crystal  symmetry  system  theory  remark  mean atomic volume [Å^3/atom]  experiment
CoScSi  P4/nmm  -  PET-OMat-S (machine-learned potential)  -  15  -
Au2Nb3  I4/mmm  -  r2SCAN-L  -  18  volume 17.34 Å³/atom (diffraction)
Co2YP2  Fmmm  -  DFT-LDA  -  13  -
Si3CSn2  Imm2  (100) in-plane biaxial strain of -0.75%  DFT (r2SCAN)  -  20  -
Ag4PdCa  F-43m  -  DFT (r2SCAN)  -  19  -
PbCrF6  R-3m  -  MACE-MPA-0 (machine-learned potential)  -  14  -
CoTi2S3  P6_322  -  PET-OMat-S (machine-learned potential)  not the ground state  15  -
Al3In2N4As  R3m  -  PET-OMAD-S (machine-learned potential)  -  14  -
PdTe2  P-3m1  -  HSE06+D3(BJ)  -  23  volume 23.90 Å³/atom (113 K, diffraction)
PtBaSO6  P312  -  DFT (PBEsol)  -  13  -
Al2Mn2SiGe  Imma  -  hybrid DFT (HSE06)  doubtful  16  -
CsPO3  Immm  -  DFT (PBEsol)  -  22  -
ZnFe2Ti3  P4/mmm  -  DFT-LDA  -  13  -
MgBeSe2  I-42d  -  PET-OMAD-S (machine-learned potential)  -  21  -
Hg2Cd2MgS5  R3m  -  DFT (PBEsol)  -  25  -
Rb3Al2GaBi3H3  R3  +1% uniaxial strain along [1-100]  DFT (PBEsol)  -  27  -